Computed values

When π-LuBO3 (temperature: 300, mass of: Lu, mass: 45.0) is calculated with Boltzmann equation in r²SCAN, with Lu's mass set to 45, the average lattice thermal conductivity at 300 K (BTE, r2SCAN) with the atomic mass of one element changed is 6.57 W m⁻¹ K⁻¹, the largest eigenvalue of κ_lat (r2SCAN, phonon BTE, T = 300 K, one element's mass altered) is 8.15 W m⁻¹ K⁻¹, the lattice thermal conductivity along the least conductive direction at 300 K (BTE, r2SCAN, one element's atomic mass modified) is 5.65 W m⁻¹ K⁻¹, the r2SCAN-BTE phonon thermal conductivity anisotropy factor (highest/lowest direction) at 300 K after changing the atomic mass of one element is 1.44, the isotopically pure average lattice thermal conductivity at 300 K (r2SCAN, BTE, one element's mass changed) is 6.59 W m⁻¹ K⁻¹ and the mean relative phonon linewidth at 300 K (BTE, r2SCAN, one element's mass changed) is 2.21 %. When Ta2Zn3Al14Si in P4/mmm is calculated with DFT (r2SCAN), the energy width of the hyperbolic regime is 0.00 eV, the chroma C* is 2, the L* is 91, the CIELAB a* is 0.00, the b* is 2 and the plasma energy (minimum over polarisation directions) is 4.02 eV. We ran optB86b-vdW on CdI2-type GeS2 and found that its crystal density is 3.82 g/cm3 and its decomposition energy ΔE_d (compound minus competing phases) is 80 meV per atom. Experiment gives GeS2 (orthorhombic, Fdd2) a density of 2.94 g/cm³ (287 K). When Ge6W8Mo3As6Te5Se2S15 in P3 (temperature: 300) is calculated with r²SCAN+rVV10, the mean κ_lat at 300 K with no phonon–isotope scattering (r2SCAN phonon BTE) is 39.00 W m⁻¹ K⁻¹, the four-phonon scattering fraction for heat-carrying modes at 300 K from the Boltzmann transport equation with r2SCAN is 7.3 % and the cutoff MFP giving half of the total lattice thermal conductivity at 300 K by the BTE with the r2SCAN meta-GGA is 215.4 nm. When Ga in Cmce is calculated with DFT (r2SCAN), the E_f is 0.00 eV/atom. When ZnPt3O7 in P2/m is calculated with r²SCAN+U, the E_f is -0.88 eV/atom. When TlAgBi2SnSe2S3 in P3m1 is calculated with r²SCAN+rVV10, the crystal density is 6.93 g/cm3, the decomposition energy ΔE_d (compound minus competing phases) is 47 meV per atom and the cohesive energy is 3.27 eV/atom. When Ba2Ge in Fm-3m is calculated with DFT (r2SCAN), the cell volume per atom is 43.0 A^3/atom. In experiments on Ba2Ge (Pnma), the volume is 38.42 Å³/atom (diffraction). When Ga2Si2O7 in C2/c (temperature: 300) is calculated with DFT (r2SCAN), the mean κ_lat at 300 K with no phonon–isotope scattering (r2SCAN phonon BTE) is 12.47 W m⁻¹ K⁻¹, the four-phonon scattering fraction for heat-carrying modes at 300 K from the Boltzmann transport equation with r2SCAN is 9.7 % and the cutoff MFP giving half of the total lattice thermal conductivity at 300 K by the BTE with the r2SCAN meta-GGA is 106.1 nm. We ran DFT (r2SCAN) on a (0001)-oriented MnCo4 surface in R-3m and found that its surface energy γ is 2.44 J m⁻². When LiMgGa2AlTe4 in P21/c is calculated with r²SCAN+rVV10, the crystal density is 4.38 g/cm3 and the cohesive energy is 3.25 eV/atom. We ran r²SCAN's bands fitted to HSE06's (with spin-orbit coupling) on Ni3Hf7S14 in P-3 (temperature: 300, bands: hse06, doping: 20) and found that its HSE06+SOC band gap of the bands used (negative for band overlap) is 0.31 eV. We ran DFT (r2SCAN) on a (120)-oriented Mg4ZnTi15N20 surface in P4/m and found that its surface energy γ is 1.34 J m⁻². When Nb3Cu in Pm-3n is calculated with DFT (r2SCAN), the incompressibility is 176 GPa. When LiCaPbInSe4 in Imma is calculated with DFT (r2SCAN), the crystal density is 5.74 g/cm3, the decomposition energy ΔE_d (compound minus competing phases) is 89 meV per atom and the cohesive energy is 3.56 eV/atom. When TiBeC in P63/mmc is calculated with DFT (r2SCAN), the minimum over directions of the r2SCAN phonon-limited resistivity ρ at 300 K is 9.51 micro-ohm cm, the resistivity anisotropy ρ_max/ρ_min (r2SCAN) is 1.23, the ρ_ph(77 K) from Ziman's resistivity formula is 0.39 micro-ohm cm, the phonon-limited (1/ρ)(dρ/dT) at T = 300 K from r2SCAN is 0.491 % per K, the Drude mean free time of electrons at 300 K from the r2SCAN functional is 35.4 fs and the r2SCAN plasma frequency is 3.69 eV. When Li3PbBi3Te7 in R3 is calculated with DFT (r2SCAN), the crystal density is 6.65 g/cm3, the decomposition energy ΔE_d (compound minus competing phases) is 24 meV per atom and the cohesive energy is 2.74 eV/atom. We ran DFT (r2SCAN) on ZnGeN2 in P-4m2 and found that its electronic part of the relative permittivity at the r²SCAN level is 5.73. When Ca3Ge2Cl12 in C2/m (gap: G0W0) is calculated with derived from HSE06, and from the Bethe-Salpeter equation (on r²SCAN's bands, from G0W0's gap), with any spin-orbit correction, the spin-orbit-corrected transition energy of the lowest dipole-allowed exciton is 4.85 eV. When Zn2SnAs2I2 in P-4m2 is calculated with DD-r²SCANH with spin-orbit coupling, the DD-r2SCANH minimum direct gap minus fundamental gap is 0.00 eV. We ran DFT (r2SCAN) on the (001) surface of KSr3Ti2Ta2O12 in P4/mmm and found that its surface energy γ is 1.18 J m⁻². We ran r²SCAN+rVV10 on LuCuZn2Te3Se in R3m and found that its cell volume per atom is 26.3 A^3/atom. We ran DFT (r2SCAN) on Ag3In4AsS6 in R3 and found that its incompressibility is 58 GPa. When CuGa3As2Te2 in P-4m2 is calculated with r²SCAN+rVV10, the magnetic moment is 0.00 μ_B/atom.